Simulation summary

When the (11-20) Ag2 Al7 surface (P-31m, No. 162) (5.1-Å-thick slab) is calculated with SevenNet-0 (machine-learned potential), the γ$_{surf}$ is 0.7 J/m².
When Re substituting for Pd in orthorhombic palladium diselenide (sublattice concentration 1/8) is calculated with r2SCAN+SOC (remark: doubtful: it includes the strain energy of another functional's geometry), the energy of substitution is 0.4 eV.
We ran r²SCAN on Al3 Nb2 Pt1 (P6$_3$/mmc, No. 194) and found that its formation enthalpy is -0.8 eV per atom.
When the (100) Ca1 Ga2 Ni1 Ru1 surface (I-4m2, No. 119) (6.2-Å-thick slab) is calculated with HSE, the calculated VBM–CBM gap is 0.0 eV.
When Fe3 Ni3 Pt1 (I4mm, No. 107) is calculated with PET-OMat-S (machine-learned potential) (remark: doubtful: it relaxed to a cell whose proportions differ from the given one's by over 8%), the single-crystal elastic constant C44 is 76.77 GPa, the ν$_H$ is 0.341, the aggregate compressional wave velocity V$_P$ is 4.977 km/s, the v$_t$ (polycrystal) is 2.446 km/s and the Debye temperature (elastic) is 356.9 K.
When the (001) Ni4 P2 Yb1 surface (P4$_2$/mnm, No. 136) (8.8-Å-thick slab) is calculated with r²SCAN, the work function φ is 4.1 eV.
We ran GGA-PBEsol on Fe3 Mn3 Sn2 (Pm, No. 6) and found that its formation enthalpy is 0.0 eV per atom.
When Te substituting for S (site 1 of 5) in Sn3PtS5Se3 (Pm) (1 in 10) is calculated with HSE06+D3(BJ) (remark: doubtful: it includes the strain energy of another functional's geometry), the energy of substitution is 1.0 eV.
We ran r2SCAN-L on H6 Pt1 Rb2 (Fm-3m, No. 225) (remark: doubtful: it includes the strain energy of another functional's geometry) and found that its formation enthalpy is -0.5 eV per atom.
When the (111) L12 UPb$_3$ surface (10.9-Å-thick slab) is calculated with GGA-PBEsol (remark: not the ground state; doubtful), the calculated VBM–CBM gap is 0.0 eV. As measured, bulk UPb3 (Pm-3m) has a band gap of 0 eV (a metal, no gap).
We ran PBEsol+SOC on F5 Mn1 Rb2 (P4/mmm, No. 123) and found that its largest local magnetic moment (spin contribution) is 3.569 μB and its highest atom-resolved orbital moment m$_L$ in absolute value is 0.032 μB. As measured, F5 Mn1 Rb2 (P4/mmm) has an ordered moment of 3.3 μB (for Mn, neutron powder diffraction).
When the (010) Bi2 I1 In1 S4 surface (C2/m, No. 12) (3.9-Å-thick slab) is calculated with GGA-PBEsol, the electron affinity is 4.1 eV.